Computed values

lead antimonide Pb3Sb (space group Pm) / PBEsol / volume: 29 A^3/atom
CrFeB8 (space group P2/m), -2.4% biaxial strain in the (001) plane / PBEsol / cell length a: 4.472 Å / lattice parameter b: 2.853 Å / c lattice constant: 5.388 Å / crystallographic density Dx: 4.694 g/cm³ / nearest-neighbor distance averaged over all atoms: 1.771 Å / shortest B–neighbor distance in the first coordination shell: 1.704 Å
aluminum gallium phosphide AlGa5P6 (space group Cm), (100)-plane biaxial strain: +2%, cell clamped out of plane / PBE / energy difference ΔE with respect to the unstrained lattice: 9.352 meV/atom / ⟨σ∥⟩ (tension positive): 3.589 GPa
manganese aluminum arsenide Mn2AlAs3 (space group P-6m2), 9 GPa / PBEsol / volume: 14 A^3/atom
barium stannate (space group Imma), -1.6% uniaxial deformation along [001] / rigid-ion Morse (force field) (remark: doubtful) / energy difference ΔE with respect to the unstrained lattice: 2.707 meV/atom / σ_uniaxial (tensile > 0): -3.902 GPa
ordered Hf0.5Ti0.5O2 (space group I-4m2) / PBE / ΔEf: -3.3 eV per atom; vs experimental value: HfTiO4 (orthorhombic alpha-PbO2 type, disordered, Pbcn): formation enthalpy = -2034 kJ/mol (powder, 298 K, oxide-melt solution calorimetry with tabulated oxide enthalpies)
scandium zinc indium oxide ScZnInO4 (space group R3m), applied [0001]–[11-20] shear of +1.5% / LDA / energy difference ΔE with respect to the unstrained lattice: 0.463 meV/atom / shearing stress: 0.806 GPa
ordered Si0.125Ge0.875 (space group P-43m), +1.6% biaxial strain parallel to (111) / GFN1-xTB (tight binding) / energy difference ΔE with respect to the unstrained lattice: 4.984 meV/atom / ⟨σ∥⟩ (tension positive): 1.968 GPa
WMoSe4 (space group P-6m2), +0.8% biaxial strain in the (0001) plane / TASK / calculated Eg^dir: 1.393 eV; vs experimental value: unstrained WMoSe4 (alloy, P63/mmc): smallest direct gap = 1.56 eV (optical absorption at room temperature)
pyrite-type RuS2 (space group Pa-3), -1.5% biaxial strain in the (001) plane / HSE06@PBE / calculated Eg^dir: 2.112 eV; vs experimental value: unstrained RuS2 (Pa-3): smallest direct gap = 1.85 eV
Sr2HfPbO6 (space group Pmm2) / r2SCAN / volume: 15 A^3/atom
cubic CaZrO3 (space group Pm-3m), started as Cmmm / GW (G0W0@PBE) / calculated band-gap energy: 4.8 eV
GeGaSbSe4, sheet / HSE06@PBE / calculated Eg^dir: 0.633 eV
silver manganese tin sulfide Ag2MnSnS4 (space group I-42m) / revTPSS (remark: doubtful) / density of states N(E) averaged over approximately EF ± 0.2 eV: 0.036 states/eV per atom / degree of spin polarisation around EF: 19.69 %
magnesium aluminum nitride Mg3Al2N4 (space group C2/c), +2.4% uniaxial deformation along [100] / PBEsol (remark: doubtful) / mh* (harmonic average over directions): 0.770 m0
Pb2ZrTiO6 (space group R3m) / PBE / energy difference ΔE with respect to the Pmm2 phase: 5.02 meV/atom
NbP (space group I41md) / PBEsol / volume: 16 A^3/atom
BaPbZrNbO6 (space group P4mm) / PBE / volume: 14 A^3/atom
niobium tungsten tin selenide NbWSn2Se8 (space group P3m1), 6 GPa / rev-vdW-DF2 / density of states N(E) averaged over approximately EF ± 0.4 eV: 0.427 states/eV per atom
Föppl-structure lithium peroxide, -1.5% biaxial strain parallel to (0001) / PBEsol / strain perpendicular to the (0001) plane: 0.262 %
CeMg2Si2-type BaPd2As2 / PBE / volume: 22 A^3/atom
CeLaTe6, sheet, +1% biaxial strain in its plane / r2SCAN / maximum site-projected spin moment: 0.875 μB
tantalum niobium nitride Ta3Nb4N7 (space group C2/m) / LDA / volume: 10 A^3/atom
ordered In0.5Al0.5N (space group C2/m) / r2SCAN / ΔEf: -0.5 eV per atom